IrCu3Al8 (C222), +3% biaxial (010) strain at constant perpendicular cell length by PBE -> density of states within about 0.4 eV of the Fermi energy 0.402 states/eV per atom, ⟨σ∥⟩ (tension positive) 6.535 GPa
TiMoRu2Si2 (Pmc2_1) by r2SCAN (remark: doubtful: it includes the strain energy of another functional's geometry) -> E_f -0.64 eV per atom
PbTiO3 (Pm-3m), at 20 GPa by PBE -> length of lattice vector a 3.844 Å, density 8.857 g/cm3, average distance from each atom to its closest neighbor 2.081 Å, ⟨d⟩ from the Ti site to its 6 NNs 1.922 Å [observed: PbTiO3 (P4mm) at ambient pressure: density = 7.9 g/cm³ (single crystal); PbTiO3 (cubic, Pm-3m) at ambient pressure: a = 3.97 Å]
MoSe2, atomically thin sheet by PBE0@PBE -> VBM depth below vacuum 5.79 eV
TiPtSi (Pnma) by PBEsol -> cell volume per atom 14.5 Å³ per atom
WMoSe4 (P-6m2), +3% biaxial (0001) strain at constant perpendicular cell length by r2SCAN -> theoretical band gap 0.70 eV [observed: Mo0.5W0.5Se2 (monolayer, P63/mmc): optical gap = 1.57 eV (monolayer, 300 K, photoluminescence)]
NaLiS2 (P3m1) by r2SCAN -> average electron effective mass 0.52 m0
GeSiS2Se2 (C2), C2 order with 50% unlike pairs by optB88-vdW (remark: doubtful: it includes the strain energy of another functional's geometry) -> total energy with respect to the C2 configuration with 67% unlike-atom pairs 5.009 meV per atom
β-Sn3N4 (P6_3/m) by MACE-MPA-0+D3(BJ) (machine-learned potential) -> compression modulus 139 GPa [observed: Sn3N4 (Fd-3m): bulk modulus = 158 GPa (powder, high-pressure X-ray diffraction in argon)]
Mg2PdZn (P4/mmm), +1% uniaxial strain along [001], other dimensions held by PET-OMat-S (machine-learned potential) (remark: without LO-TO splitting) -> highest optical phonon frequency at Γ 270 cm-1
Y2ScAlN4 (R-3m) by LDA -> softest optical mode frequency at q = 0 (negative if unstable) 106.9 cm-1
NaCaIn3P4 (P-43m) by PBE+D4 (remark: doubtful) -> softest optical mode frequency at q = 0 (negative if unstable) 60.37 cm-1
α-Hf by PBEsol (remark: doubtful) -> average distance from each atom to its closest neighbor 3.099 Å, ⟨d⟩ from the Hf site to its 12 NNs 3.133 Å
SbB3N4 (P-6m2), using the AlB3N4 cell parameters by rev-vdW-DF2 -> average distance from each atom to its closest neighbor 1.565 Å, ⟨d⟩ from the Sb site to its 3 NNs 1.565 Å
MgCd2ZnS4 (Pm), +1.2% equibiaxial strain in (001) by PBEsol -> harmonic average of the effective mass of holes over crystal directions 0.456 m0, E_strain 1.833 meV per atom, ⟨σ∥⟩ (tension positive) 1.078 GPa
LaScAl2O6 (I-42m), at a pressure of 1.5 GPa by PBE -> length of lattice vector a 5.260 Å, c-axis lattice parameter 7.478 Å, density 5.359 g/cm3, average distance from each atom to its closest neighbor 1.985 Å, ⟨d⟩ from the Sc site to its 4 NNs 2.181 Å